First-principles data

In experiments on ZrOs (Pm-3m), the volume is 17.37 Å³/atom (diffraction). Calculations on ZrOs (Pm-3m) with r²SCAN yield a volume of 18 Å³ per atom. With GGA-PBEsol, we obtain for W2Mo (Fmmm) a volume of 16 Å³ per atom. As measured, Cs2F6Ge (Fm-3m) has a volume of 20.18 Å³/atom (diffraction). Calculations on Cs2F6Ge (Fm-3m, No. 225) with SevenNet-0 (machine-learned potential) yield a volume of 22 Å³ per atom. As measured, CuGaO2 (R-3m) has a volume of 11.32 Å³/atom (diffraction). With GGA-PBEsol, we obtain for delafossite CuGaO2 (R-3m) a volume of 11 Å³ per atom. Calculations on Fe2Ni3 (Immm, No. 71) with PET-OMat-S (machine-learned potential) yield a volume of 11 Å³ per atom. Calculations on ReTa (Cmmm, No. 65) with DFT-LDA yield a volume of 16 Å³ per atom. Calculations on Ag2CuIn (I-4m2) with GGA-PBEsol yield a volume of 16 Å³ per atom. With r²SCAN, we obtain for ordered LiGaSi0.5Ge0.5 (P-4m2, No. 115) a volume of 17 Å³ per atom. Experiment gives AsGa (F-43m) a volume of 22.59 Å³/atom (diffraction). Calculations on ZB AsGa with r²SCAN+D4 yield a volume of 23 Å³ per atom. Calculations on HgCd2SeTe2 (I-4m2) with MACE-MPA-0 (machine-learned potential) yield a volume of 35 Å³ per atom. In the lab, ZnO (P63mc) shows a volume of 11.90 Å³/atom (293 K, diffraction). With revPBE, we obtain for ZnO (F-43m) a volume of 13 Å³ per atom. With GGA-PBEsol, we obtain for ordered SrHf0.5Ti0.5O3 (I4/m, No. 87) a volume of 13 Å³ per atom.